crystal  space group  theory  volume [Å³ per atom]  lab value
BeMgS₂  I-42d  r2SCAN  18  -
Ni₁₂Sc₂P₇  P-6  r2SCAN  12  volume = 12.20 Å³/atom (295 K, diffraction)
Al₂MgO₄ spinel  -  r2SCAN+rVV10  9  volume = 9.42 Å³/atom (diffraction)
SrPo  Fm-3m  r2SCAN  40  volume = 39.23 Å³/atom (diffraction)
LiAgF2  R-3m  r2SCAN  12  -
Al₆Na₈Si₆O₂₅  R3  HSE06  15  -
Cd₄Ag₂Sr₉O₁₄  C2/m  HSE06  17  -
Rb₂PO₃F  Pnma  r2SCAN  18  volume = 17.91 Å³/atom (130 K, diffraction)
IrSr₂O₅  Pna2₁  r2SCAN+rVV10  13  -